Crystal, Symmetry, Case, Method, Remark, Result, experiment
BaTiSi3O9, P-6c2, "neutral Ba interstitial, 28-atom cell, from the pure elements", PBE, -, energy of formation 0.71 eV, -
lanthanum niobate, "I4₁/a, tetragonal", "(001) surface, 5.7 Å slab", PBE, -, theoretical band gap 4.20 eV, "bulk LaNbO4 (monoclinic fergusonite, C2/c): band gap 4.35 eV (powder, UV-vis diffuse reflectance)"
BiYNa, "I4/mmm, tetragonal", "magnesium atom occupying a bismuth lattice site, 10% Mg doping", PBE, -, density of states N(E) averaged over approximately E_F ± 0.4 eV 0.566 states/eV per atom, -
ordered SiAs₀.₅P₀.₅, -, "neutral arsenic monovacancy (site 3 of 3) in a sheet, 36-atom host supercell", LDA, doubtful, net spin magnetisation per cell 0.000 Bohr magnetons; largest local magnetic moment (spin contribution) 0.000 Bohr magnetons, -
3R-molybdenum(IV) sulfide, "R3m, rhombohedral", "isolated sheet, layer count 2", HSE06@PBE, -, theoretical band gap 1.80 eV, -
orthorhombic platinum silicide, "Pnma, orthorhombic", "(010) surface, 3.6 Å slab", RPBE, doubtful: it includes the strain energy of another functional's geometry, surface energy 1.02 J m⁻², -
MnP-type NiSi, Pnma, "Fe substituting for Ni, 12.5% Fe", PBE, -, lattice parameter a 5.293 Å; unit-cell edge length b 3.170 Å; c 5.794 Å; mean dopant–neighbour distance over the 10 closest atoms 2.484 Å; volume change per atom -0.550 %, -
AlIn₂N₃, "Cmc2₁, orthorhombic", -, PBEsol, -, lattice parameter a 10.18 Å; unit-cell edge length b 5.857 Å; c 5.440 Å, -
NiFe₃Sb₇As, "Pm, monoclinic", -, PET-OMat-S (machine-learned potential), -, formation energy per atom -0.07 eV per atom, -
Ti₂CSi, "P2₁/m, monoclinic", "(100) surface, 9.3 Å slab", PBE, -, average nearest-neighbor distance 2.208 Å; film thickness measured between the outermost atomic centers 7.563 Å; smallest interatomic separation 2.067 Å, -
NaPF6, Fm-3m, -, PET-MAD-S 1.6 (machine-learned potential), -, cell volume per atom 14.5 Å3/atom, volume 13.79 Å³/atom (diffraction)
hexagonal lithium phosphide, -, "germanium atom occupying a phosphorus lattice site, 12.5% Ge-doped, under +2% (0001) epitaxial strain", PBEsol, -, lattice parameter a 4.314 Å; c 7.575 Å; mean dopant–neighbour distance over the 11 closest atoms 2.701 Å; volume change per atom 1.050 %, -
InAlN2, I-42d, -, PBE, -, lattice parameter a 4.745 Å; c 9.276 Å, -
ordered Zr₀.₂₅Ti₀.₇₅Si₂, "Amm2, orthorhombic", "neutral titanium monovacancy (site 2 of 2), pure-element reservoirs, 36-atom supercell", MS2, doubtful: it includes the strain energy of another functional's geometry, energy of formation 2.99 eV, -
α-cristobalite silicon dioxide, "P4₁2₁2, tetragonal", -, SevenNet-0+D3(BJ) (machine-learned potential), -, cell volume per atom 13.9 Å3/atom, "volume 14.11 Å³/atom (10 K, diffraction)"
ordered Sn₀.₅Ge₀.₅Se₂, "I4̄, tetragonal", "aluminum atom occupying a tin lattice site, 12.5% Al doping", PBE, doubtful, net spin magnetisation per cell 0.001 Bohr magnetons; largest local magnetic moment (spin contribution) 0.000 Bohr magnetons, -